Simulation summary

Cs3 Ga4 Rb1 S8 (C2) by WC (remark: doubtful: it includes the strain energy of another functional's geometry) → formation energy from the elements -1.07 eV atom⁻¹
Cd1 Mg2 Se4 Zn1 (P-42m) by PBE → formation energy from the elements -0.95 eV atom⁻¹
Br3 Cl1 Cu4 (P-43m) by PBE+SOC → formation energy from the elements -0.32 eV atom⁻¹
S1 Se2 Sn4 Te1 (C2/m) by LDA (remark: doubtful: it includes the strain energy of another functional's geometry) → formation energy from the elements -0.40 eV atom⁻¹
LiNO3 (lithium nitrate) (R-3c) by PBEsol (remark: doubtful: it includes the strain energy of another functional's geometry) → formation energy from the elements -1.08 eV atom⁻¹; vs observed: formation enthalpy = -482.3 kJ/mol, or -0.9997 eV/atom (trigonal, 298 K)
TeCrO6 (Pm), sheet, 1 layer by PBE (remark: doubtful: it includes the strain energy of another functional's geometry) → formation energy from the elements -0.80 eV atom⁻¹
La4 O12 Zr3 (R-3) by MACE-MPA-0 (machine-learned potential) → formation energy from the elements -3.58 eV atom⁻¹
Li2 Nb1 O6 Ta1 (R-3) by SevenNet-l3i5 (machine-learned potential) → formation energy from the elements -2.57 eV atom⁻¹
La2Sb (I4/mmm) by SevenNet-0 (machine-learned potential) → formation energy from the elements -0.92 eV atom⁻¹; vs observed: formation enthalpy = -293.8 kJ/mol, or -1.015 eV/atom (300 K, direct-reaction isoperibol calorimetry)
MoSeTe (P3m1) by LDA (remark: doubtful: it includes the strain energy of another functional's geometry) → formation energy from the elements -0.48 eV atom⁻¹
Cd1 O4 Zn3 (Pm-3m) by r²SCAN → formation energy from the elements -1.36 eV atom⁻¹
Co3S4 (cobalt(II,III) sulfide) (Fd-3m) by PBEsol → formation energy from the elements -0.57 eV atom⁻¹; vs observed: formation enthalpy = -358.99 kJ/mol (298 K)
Hf1 O4 W1 (Pc) by PBE → formation energy from the elements -2.46 eV atom⁻¹
As2 Cs1 O4 Rb1 (Pmc2_1) by PBE+D3(BJ) → formation energy from the elements -1.52 eV atom⁻¹
ZrTaW2Si8 (C222) by PET-MAD-S 1.6 (machine-learned potential) → formation energy from the elements -0.30 eV atom⁻¹
orthorhombic chromium monoboride by MACE-MPA-0 (machine-learned potential) → formation energy from the elements -0.55 eV atom⁻¹; vs observed: formation enthalpy = -75.3 kJ/mol (298.15 K)
Hf1 O5 W1 (Cc) by LDA → formation energy from the elements -3.03 eV atom⁻¹
Bi3 Sb1 Se3 Te3 (Pm) by PBE+D3(BJ) → formation energy from the elements -0.27 eV atom⁻¹
2H-lanthanum(II) bromide by r2SCAN+D3(BJ) (remark: doubtful: it includes the strain energy of another functional's geometry) → formation energy from the elements -2.17 eV atom⁻¹
S3 Se1 Te2 Zn6 (Pmm2) by PBEsol → formation energy from the elements -0.61 eV atom⁻¹
Al1 Ga2 In3 Se6 (Cm) by r2SCAN+rVV10 (remark: doubtful: it relaxed to a cell whose proportions differ from the given one's by over 8%) → formation energy from the elements -0.62 eV atom⁻¹
Al1 In3 O6 (Cm) by PBE+D3(BJ) (remark: doubtful: it includes the strain energy of another functional's geometry) → formation energy from the elements -1.86 eV atom⁻¹
Mo1 Se3 Te1 W1, 2D form by PBE (remark: doubtful: it includes the strain energy of another functional's geometry) → formation energy from the elements -0.48 eV atom⁻¹
YInO3 (yttrium indate) (Pm) by r²SCAN → formation energy from the elements -2.79 eV atom⁻¹
wurtzite AlP (P63mc) by r²SCAN → formation energy from the elements -0.74 eV atom⁻¹; vs observed: AlP (zincblende, F-43m): formation enthalpy = -164.4 kJ/mol (298.15 K)
HfZrO4 (hafnium zirconate) (P2_1/c) by PBEsol (remark: doubtful: it includes the strain energy of another functional's geometry) → formation energy from the elements -3.51 eV atom⁻¹
C3 Ge1 Pb3 Sn1 (P3m1) by AM05 (remark: doubtful: it includes the strain energy of another functional's geometry) → formation energy from the elements 1.22 eV atom⁻¹
Ta6In5 (P63/mmc) by PBE → formation energy from the elements 0.20 eV atom⁻¹
Bi4 S6 Sb4 Se5 Te1 (Pm) by r2SCAN+rVV10 (remark: doubtful: it includes the strain energy of another functional's geometry) → formation energy from the elements -0.37 eV atom⁻¹
Ag1 Li1 Nb1 O6 Ta1 (C2) by PBE → formation energy from the elements -2.27 eV atom⁻¹
Ga3AsP2O12 (C2) by r²SCAN → formation energy from the elements -2.09 eV atom⁻¹
Co1 Nb4 Si1 (P4/mcc) by MACE-MPA-0 (machine-learned potential) → formation energy from the elements -0.38 eV atom⁻¹